{"formula": "Zn4Se3Te", "sg": "Pmm2, #25", "case": "+5.4% shear strain between [100] and [001]", "xc": "r2SCAN+rVV10", "computed energy band gap [eV]": 1.54}
{"formula": "Ga2Al3P3N2", "sg": "R3m, #160", "xc": "HSE", "computed energy band gap [eV]": 0.25}
{"formula": "RuNi2Cu", "sg": "P-6m2, #187", "case": "-0.5% biaxial strain in the (11-20) plane", "xc": "MN12-L", "computed energy band gap [eV]": 0.00}
{"formula": "ZrTiTe4", "sg": "C2/m, #12", "case": "-1.2% uniaxial strain along [100]", "xc": "HSE06+D3(BJ)", "computed energy band gap [eV]": 0.00}
{"formula": "TaAsP", "sg": "P-1, #2", "xc": "HSE", "computed energy band gap [eV]": 0.00}
{"formula": "BeCd3Se4", "sg": "R3m, #160", "xc": "SOGGA", "computed energy band gap [eV]": 0.74}
{"formula": "iron(II) selenide", "sg": "P63/mmc, #194", "xc": "PBEsol+DMFT", "computed energy band gap [eV]": 0.00}
{"formula": "Pd2Ni", "sg": "I4/mmm, #139", "case": "+1% uniaxial strain along [001]", "xc": "HSE", "computed energy band gap [eV]": 0.00}
{"formula": "rubidium cadmium chloride", "sg": "P63/mmc, #194", "case": "-0.75% biaxial strain in the (10-10) plane", "xc": "GGA-PBEsol", "computed energy band gap [eV]": 3.46}
{"formula": "In5PAs2Sb2", "sg": "Imm2", "case": "+3.6% shear strain between [100] and [001]", "xc": "r²SCAN", "remark": "doubtful: the gap is so narrow that the bands may be crossed or inverted", "computed energy band gap [eV]": 0.05}
{"formula": "AlB2-type titanium diboride", "sg": "P6/mmm, #191", "case": "-1.2% biaxial strain in the (10-10) plane", "experiment": "unstrained TiB2 (P6/mmm): band gap = 0 eV (a metal, no gap)", "xc": "HSE", "computed energy band gap [eV]": 0.00}
{"formula": "BaAuZn2", "sg": "R3m, #160", "case": "on the lattice of BaCuZn2", "xc": "HISS", "computed energy band gap [eV]": 0.00}
{"formula": "NbAu2", "sg": "P6/mmm, #191", "case": "at 12 GPa", "xc": "LAK", "computed energy band gap [eV]": 0.00}
{"formula": "CsKScBiTe4", "sg": "P2/m, #10", "xc": "HSE", "computed energy band gap [eV]": 1.97}
{"formula": "3R-MoSSe", "sg": "R3m", "case": "-0.75% biaxial strain in the (0001) plane", "experiment": "MoSSe (P3m1): band gap = 1.96 eV (film, 1 layer, 13 K, scanning tunnelling spectroscopy)", "xc": "vdW-DF", "computed energy band gap [eV]": 0.91}
{"formula": "half-Heusler TiIrAs", "sg": "F-43m, #216", "xc": "AM05", "computed energy band gap [eV]": 0.78}